First-principles data

| compound | symmetry | system | theory | remark | result | observed |
|---|---|---|---|---|---|---|
| BiO₆Pb₂Ta | No. 148 | - | PBEsol | - | calculated bandgap 1.90 eV | - |
| GaSe | - | sheet, +1.6% uniaxial strain along a shortest lattice vector | HSEsol | - | electron affinity (EA) 3.55 eV | - |
| MgAg2CoF7 | Ima2 | - | PBE+U | - | cell parameter a 10.47 Å; unit cell dimension b 7.654 Å; lattice parameter c 7.374 Å | - |
| NbP | No. 225 | - | LDA | - | V/N 15.5 Å³ per atom | - |
| Al₃N₈Nb₃ | No. 6 | in the Al₃V₃N₈ lattice | rev-vdW-DF2 | - | electron effective mass 0.89 m_e | - |
| AlAsNi₂ | No. 26 | +3% (100) biaxial strain, out-of-plane dimension fixed | PBEsol | - | DOS near EF (about ±0.2 eV) 0.391 states/eV per atom; strain energy 20.50 meV per atom; mean in-plane stress (negative in compression) 8.005 GPa | - |
| As₂GaIn | No. 156 | - | PBEsol | without LO-TO splitting | highest-frequency Γ mode without LO–TO splitting 244 cm^-1 | - |
| GePd₂Si | No. 31 | +1.5% uniaxial strain parallel to [001] | SevenNet-0 (machine-learned potential) | - | V/N 15.7 Å³ per atom | - |
| FeGa₃ | No. 136 | - | vdW-DF-cx | - | V/N 15.8 Å³ per atom | volume 16.12 Å³/atom (diffraction) |
| CGePb₂ | No. 156 | - | PBE+D3(BJ) | - | V/N 25.4 Å³ per atom | - |
| Ge₃S₂Se₂Sn | No. 6 | under biaxial strain of +0.8% in the (001) plane | rVV10 | - | strain energy 0.837 meV per atom; mean in-plane stress (negative in compression) 0.646 GPa | - |
| zinc-blende GaAs | F-43m | +3% biaxial strain in the (001) plane, other dimensions held | GFN1-xTB (tight binding) | without LO-TO splitting | highest-frequency Γ mode without LO–TO splitting 192 cm^-1 | unstrained GaAs (F-43m): highest zone-centre phonon 268.2 cm⁻¹ (far-infrared ellipsometry) |
| GeMgN₂ | No. 187 | - | PBE | - | cell parameter a 3.539 Å; lattice parameter c 4.182 Å; calculated density 4.575 g/cm^3; mean nearest-neighbor separation 2.043 Å | GeMgN2 (Pna21): density 4.41 g/cm³ (X-ray density, X-ray powder diffraction) |
| rock-salt HfN | Fm-3m | - | revTPSS | - | V/N 11.5 Å³ per atom | volume 11.53 Å³/atom (diffraction) |
| CoOTeZn | No. 160 | under biaxial strain of +1% in the (0001) plane | PBE | - | lattice strain Δd/d0 of the (0001) planes -1.005 % | - |
| Hf₂Se₁₀Ta₂Ti | No. 156 | - | optB88-vdW | - | DOS near EF (about ±0.4 eV) 0.349 states/eV per atom | - |